formula & space group & system & functional & remark & result & measured \\
\hline
MnWB₄ & Immm & - & PBEsol & - & formation energy -0.21 eV per atom & - \\
CuCrO₂ & Cmcm & +3% uniaxial strain along [100] & PBEsol & - & highest zone-centre vibration of the computed cell 719.0 cm⁻¹; largest spin moment on one atom 2.411 μB; energy relative to the unstrained cell 5.907 meV/atom; uniaxial stress, positive in tension 6.005 GPa & unstrained CuCrO2 (R-3m): ordered moment = 2.8 μB (single crystal, for Cr, 5 K, neutron diffraction) \\
Ba₂Er₂O₅ & C2/m & +0.75% biaxial strain in the (010) plane & HSE06 & - & magnetic moment 0.67 μB per atom & - \\
HfPd & P4/nmm & - & r2SCAN & doubtful & mean distance to the nearest neighbour 2.749 Å & - \\
wurtzite GaAs & - & - & r2SCAN+D3(BJ)-ATM & - & volume 22.5 Å³ per atom & GaAs (F-43m): volume = 22.59 Å³/atom (diffraction) \\
TaFeNi₂ & I4/mmm & - & r2SCAN & - & density 11.88 g/cm³; mean distance to the nearest neighbour 2.575 Å; mean distance from Fe to its 12 nearest neighbours 2.596 Å & - \\
Ba₃Ti₂S₆ & I4/mmm & +1% biaxial strain in the (001) plane & r2SCAN & - & density of states within about 0.4 eV of the Fermi level 0.548 states/eV per atom; spin polarisation near the Fermi level 72.14 %; largest spin moment on one atom 0.648 μB & - \\
Ca₂MgO₃ & Immm & at 3 GPa & PET-MAD-S 1.6 (machine-learned potential) & - & volume 12.0 Å³ per atom & - \\
Cd₃HgTe₄ & R3m & at 1 GPa & PBEsol & - & lowest optical phonon at the zone centre (negative if imaginary) 18.90 cm⁻¹ & - \\
InGa2Al3As6 & P3m1 & +3% biaxial strain in the (0001) plane & HSE06 & - & volume 25.0 Å³ per atom & - \\
γ-CsPbI₃ & Pnma & +0.5% biaxial strain in the (001) plane & PBEsol & - & computed smallest direct gap 2.416 eV & - \\
Pt3Sb & P63/mmc & - & r2SCAN+D3(BJ)+SOC & - & volume 16.5 Å³ per atom & - \\
In₄TeSe₂S & Cm & -4.5% biaxial strain in the (100) plane, other dimensions held & HSE06+D3(BJ) & - & lowest optical phonon at the zone centre (negative if imaginary) 39.85 cm⁻¹ & - \\
YSc₂Pt₆Pd₃ & C2/m & - & PBEsol & - & volume 15.8 Å³ per atom & - \\
Y₂RuNiZn & Imm2 & +2% biaxial strain in the (001) plane, other dimensions held & PBEsol & - & lowest optical phonon at the zone centre (negative if imaginary) 91.69 cm⁻¹ & - \\
TiNi4Cu & F-43m & on the lattice of ScNi4Cu & LDA & doubtful & density of states within about 0.2 eV of the Fermi level 0.640 states/eV per atom & - \\
Rh₃Ir & Pm3̄m & -3% uniaxial strain along [001] & PET-OMat-S (machine-learned potential) & - & volume 14.0 Å³ per atom & - \\
TiAg₃ & P6₃/mmc & - & PET-OMat-S (machine-learned potential) & - & volume 17.6 Å³ per atom & - \\
VRuPtAu & Pmmm & +3% biaxial strain in the (100) plane & PBEsol+DMFT & - & largest lasting moment of a d shell in the paramagnet 0.713 μB; largest instantaneous moment of a d shell 1.997 μB; mass enhancement of the quasiparticles 1.509 & - \\
CaMgAgY & F-43m & - & r2SCAN & - & formation energy -0.14 eV per atom & - \\
Lu₃NbO₇ & Cmcm & - & SCAN+rVV10 & doubtful: the cell isn't fully relaxed & computed band gap 3.08 eV & Lu3NbO7 (alloy, Fm-3m): band gap = 3.8 eV (absorption edge in optical transmission) \\
TaHf₃C₄ & Pm3̄m & - & WC & - & volume 11.9 Å³ per atom & - \\
CaTlSeCl & R3m & - & AFQMC & - & cohesive energy 3.776 eV/atom & - \\
TaAuCu & P-6m2 & - & PBEsol & - & volume 15.1 Å³ per atom & - \\